Simulation summary

DD-r²SCANH predicts that monoclinic Ga2S3 has a computed width of the largest electronic gap close to EF of 3.509 eV and a computed electronic gap between occupied and empty levels of 3.509 eV. Experimentally, it has a band gap of 2.8 eV.
r²SCAN+D3(BJ) predicts that a neutral N-on-C antisite defect in orthorhombic AgNCO [Cmcm] (supercell size: 32 atoms) has a computed width of the largest electronic gap close to EF of 2.335 eV and a computed electronic gap between occupied and empty levels of 0.000 eV. In experiments on undoped AgNCO (Cmcm), the optical gap is 4.0 eV (optical).
AM05 predicts that a neutral S vacancy defect in orthorhombic SrLaAuSTe2 [Cmcm] (supercell size: 36 atoms) has a computed width of the largest electronic gap close to EF of 0.894 eV and a computed electronic gap between occupied and empty levels of 0.894 eV.
r²SCAN+SOC gives monoclinic Cd4Zn3SeS6 [C2] (middle pair) a computed width of the largest electronic gap close to EF of 1.647 eV and a computed electronic gap between occupied and empty levels of 1.647 eV.
HSE06 hybrid DFT predicts that a neutral Ba vacancy defect in orthorhombic Ba2SrTi3O9 [Cmm2] (supercell size: 30 atoms) has a computed width of the largest electronic gap close to EF of 3.321 eV and a computed electronic gap between occupied and empty levels of 0.000 eV.
r²SCAN+D3(BJ) gives a neutral O interstitial in Sr2ScRuO6 [C2/m] (30-atom cell) (remark: not the ground state) a computed width of the largest electronic gap close to EF of 0.671 eV and a computed electronic gap between occupied and empty levels of 0.671 eV.
HSE06 hybrid DFT gives Cl substituting for I (site 1 of 4) in Rb2FeI4 [P21] (1 in 16) (remark: doubtful) a computed width of the largest electronic gap close to EF of 3.336 eV.
vdW-DF3-opt2 predicts that monoclinic Tl2PbZrSe4 [C2/c] has a computed width of the largest electronic gap close to EF of 0.605 eV and a computed electronic gap between occupied and empty levels of 0.605 eV.
HSE06 hybrid DFT predicts that Si on the Al site (site 6 of 6) in orthorhombic ordered AlAs0.875Sb0.125 [Pmm2] (1 in every 16 substituted) has a computed width of the largest electronic gap close to EF of 1.363 eV and a computed electronic gap between occupied and empty levels of 0.000 eV.
HSE06 hybrid DFT gives Bi on the Al site in C54 RuAl2 (1 in every 16 substituted) a computed width of the largest electronic gap close to EF of 0.519 eV and a computed electronic gap between occupied and empty levels of 0.000 eV. Experimentally, undoped RuAl2 (Fddd) has a band gap of 0.3 eV (polycrystal, 95% dense, Arrhenius fit of resistivity above 500 K).
PBEsol0 predicts that orthorhombic ordered Sn0.2Si0.8 [Imma] has a computed width of the largest electronic gap close to EF of 1.286 eV and a computed electronic gap between occupied and empty levels of 1.286 eV.
HSE06 hybrid DFT predicts that Na on the Bi site in trirutile MgBi2O6 (1 in every 8 substituted) has a computed width of the largest electronic gap close to EF of 0.689 eV, a computed electronic gap between occupied and empty levels of 0.141 eV, a cell spin magnetic moment of 4 Bohr magnetons and a maximum site-projected spin moment of 0.857 Bohr magnetons. Measurements on undoped MgBi2O6 (P42/mnm) find a band gap of 1.8 eV (powder, optical band gap).
vdW-DF3-opt2 predicts that Te on the S site (next to 2 Hf) in orthorhombic Sr2HfS4 [Pbam] (1 in every 16 substituted) has a computed width of the largest electronic gap close to EF of 1.234 eV and a computed electronic gap between occupied and empty levels of 1.234 eV.
r²SCAN+D3(BJ)-ATM predicts that neutral interstitial O in rhombohedral SrAsH [R3m] (supercell size: 48 atoms) has a computed width of the largest electronic gap close to EF of 1.029 eV and a computed electronic gap between occupied and empty levels of 1.029 eV.
r²SCAN+rVV10 predicts that cubic Mg6TiO8 [Fm-3m] has a computed width of the largest electronic gap close to EF of 4.129 eV and a computed electronic gap between occupied and empty levels of 4.129 eV.
r²SCAN+D4 predicts that Cl on the S site (site 5 of 8) in trigonal ordered Cd0.75Zn0.25S [P3m1] (1 in every 24 substituted) has a computed width of the largest electronic gap close to EF of 1.409 eV and a computed electronic gap between occupied and empty levels of 0.000 eV.